crystal, space group, case, method, remark, result, experimental value
lanthanum oxide (La2O3), "Pnma, no. 62", -, DFT-HSE06, -, computed smallest direct gap 4.106 eV, "La2O3 (C-form, Ia-3): optical gap 5.6 eV (film, onset of strong absorption, UV absorption edge)"
gamma-molybdenum monocarbide, "P-6m2, no. 187", -, OFR2, -, density of states within about 0.2 eV of the Fermi level 0.211 states/eV per atom; mean Fermi velocity 5.591 10⁵ m/s, -
BeMnSe2, I-42d, -, TASK, doubtful, mean electron mass 1.14 electron masses, -
Pt4Mg3Al, I4/mmm, -, DFT-HSE06, -, energy of formation -1.06 eV per atom, -
Ni2Cu4In7Sn, "Pm, no. 6", -, AM05, -, density of states within about 0.4 eV of the Fermi level 0.436 states/eV per atom, -
Sb2AlPAs2, "P3m1, no. 156", 3 GPa, DFT-HSE06, -, computed band gap 0.00 eV, -
SnSi5, C222, -, MACE-MPA-0 (machine-learned potential), -, shear modulus (Hill average) 37.77 GPa; Young's modulus (Hill average) 97.78 GPa; Poisson's ratio (Hill average) 0.294; Vickers hardness (empirical estimate) 5.704 GPa; longitudinal speed of sound in a polycrystal 6.414 km/s; transverse speed of sound in a polycrystal 3.463 km/s, -
In4NP2As, "C2, no. 5", -, GFN1-xTB (tight binding), -, energy relative to the Pmm2 order with 29% unlike pairs -0.846 meV/atom, -
ZrPo, "P6_3/mmc, no. 194", uniaxial [1-100] strain of +1.5%, PBEsol+SOC, -, "density of states within about 0.2 eV of the Fermi level 0.333 states/eV per atom; energy relative to the unstrained cell 1.425 meV/atom; uniaxial stress, positive in tension 1.237 GPa", -
K2TaNbO6, Fm-3m, -, DFT-PBEsol, -, volume 12.7 Å³ per atom, -
CsS3, "P-1, no. 2", -, DFT-PBEsol, -, lattice constant a 4.653 Å; lattice constant b 9.158 Å; lattice constant c 11.38 Å; density 3.159 g/cm³; mean distance to the nearest neighbour 2.410 Å, "a = 4.658, b = 9.174, c = 11.537 Å (single crystal, 293 K, single-crystal X-ray diffraction, on the paper's own axes), density 3.076 g/cm³ (triclinic)"
CsEuTe2, P63/mmc, -2.4% uniaxial strain along [0001], v2-sregTM, -, density of states within about 0.2 eV of the Fermi level 0.992 states/eV per atom; spin polarisation near the Fermi level 82.99 %; largest spin moment on one atom 6.282 μB, -
cubic antiperovskite Ca3GeO, "Pm-3m, no. 221", +2% isotropic strain within the (001) plane, DFT (LDA), -, reflectance at 589 nm 39.01 %; refractive index at 589 nm 3.319; extinction coefficient at 589 nm 1.764; refractive index at 193 nm 0.809; extinction coefficient at 193 nm 1.517, -
antifluorite potassium hexachlorostannate, -, +2% isotropic strain within the (001) plane, DFT (LDA), -, volume 25.4 Å³ per atom, unstrained K2SnCl6 (Fm-3m): volume 27.64 Å³/atom (diffraction)
zirconium disilicide (ZrSi2), "Cmcm, no. 63", 5 GPa, DFT-PBEsol, -, volume 15.8 Å³ per atom, ZrSi2 (Cmcm) at ambient pressure: volume 16.71 Å³/atom (diffraction)
BaSbO3, "Pm-3m, no. 221", 2 GPa, vdW-DF2, -, volume 16.2 Å³ per atom, -
La2Se2HF, "P-6m2, no. 187", -, DFT-PBEsol, without LO-TO splitting, top optical phonon 950 cm⁻¹, -
TiSe2, R-3m, -, rMS-RPBEl, -, density of states within about 0.2 eV of the Fermi level 0.240 states/eV per atom; mean Fermi velocity 3.464 10⁵ m/s, -
La6SiC2I6, "C2/m, no. 12", -, r²SCAN+D3(BJ), -, density 5.460 g/cm³; mean distance to the nearest neighbour 2.970 Å; lattice constant a 7.305 Å; lattice constant b 12.65 Å; lattice constant c 11.11 Å; β of the conventional cell 102.6 °, -
FeNi5, Pmmm, +2.25% shear strain between [001] and [010], DFT (LDA), -, density of states within about 0.2 eV of the Fermi level 1.180 states/eV per atom; spin polarisation near the Fermi level -69.12 %; largest spin moment on one atom 2.633 μB, -
CrPd6Au2, "C2/m, no. 12", -, DFT-HSE06, not the ground state, net moment 0.39 μB per atom, -
CAl4Br6O, "R3m, no. 160", -, HSE06+D3(BJ), -, energy of formation -0.81 eV per atom, -
Pb2ZnWO6, I4/m, at 3 GPa, DFT-HSE06, -, change in volume -1.879 %, -
Bi2TaNbO8, "P2/c, no. 13", -, DFT-HSE06, -, computed band gap 3.96 eV, -